- monoclinic SnPtS2Te2 (No. 10), under uniaxial strain of -1.2% in the [100] direction: DFT-LDA (remark: doubtful: it relaxed to a cell whose proportions differ from the given one's by over 8%) volume 23.4 Å³/atom
- tetragonal MgZn3Zr4Bi4 (No. 107): PET-OMAD-S (machine-learned potential) volume 22.6 Å³/atom
- tetragonal YNiAl2 (No. 123): PET-OMAD-S (machine-learned potential) volume 17.2 Å³/atom
- orthorhombic CaLaGa4 (No. 44): r2SCAN+SOC volume 22.1 Å³/atom
- trigonal SnSe (No. 156): r2SCAN+rVV10 volume 30.5 Å³/atom; vs measured: SnSe (Fm-3m): volume = 27.27 Å³/atom (diffraction)
- orthorhombic Ir3Mg (No. 65): r2SCAN meta-GGA volume 14.4 Å³/atom
- monoclinic Mg2ZnC3N6 (No. 12), under 8 GPa pressure: DFT (PBEsol) volume 9.8 Å³/atom
- Al3B2As5 (R3m), +2.4% biaxial strain in the (10-10) plane: HSE06 hybrid DFT volume 19.8 Å³/atom
- Ag7Al (Fm-3m): AM05 volume 16.4 Å³/atom
- tetragonal AcAgOSe (No. 129), under biaxial strain of +1.5% in the (110) plane: DFT-LDA volume 20.2 Å³/atom
- orthorhombic V5Ni (No. 65): DFT-LDA volume 12.1 Å³/atom
- monoclinic ZrNb4 (No. 12): r2SCAN meta-GGA volume 18.9 Å³/atom
- monoclinic BaHBrCl (No. 6), under 2 GPa pressure: r2SCAN meta-GGA volume 25.6 Å³/atom
- orthorhombic Ba2Zn3 (No. 71): DFT-LDA (remark: doubtful: it relaxed to a cell whose proportions differ from the given one's by over 8%) volume 25.7 Å³/atom
- monoclinic Hg5S4Se (No. 8): HSE06 hybrid DFT volume 26.6 Å³/atom
- orthorhombic Ga2Al3P4As (No. 44): r2SCAN meta-GGA volume 20.9 Å³/atom
- beta1-Cu3Al (No. 225), under uniaxial strain of -1% in the [001] direction: HSE06 hybrid DFT volume 12.5 Å³/atom
- monoclinic InSe (No. 12), under biaxial strain of +1.5% in the (100) plane: optB88-vdW (remark: doubtful: it relaxed to a cell whose proportions differ from the given one's by over 8%) volume 28.1 Å³/atom
- hexagonal TiWInC (No. 187): r2SCAN+SOC volume 14.6 Å³/atom
- YTa2Ni2 (I4/mmm): r2SCAN+rVV10 volume 17.8 Å³/atom
- orthorhombic BaS3 (No. 41): DFT (PBEsol) volume 27.2 Å³/atom; vs measured: BaS3 (P21212): volume = 24.16 Å³/atom (diffraction)
- tetragonal Hg3SnSeTe3 (No. 123): DFT-LDA volume 26.5 Å³/atom
- orthorhombic TaZr2CN2 (No. 44): PET-OMAD-S (machine-learned potential) volume 11.6 Å³/atom
- tetragonal Zr2N2O (No. 139): WC volume 17.6 Å³/atom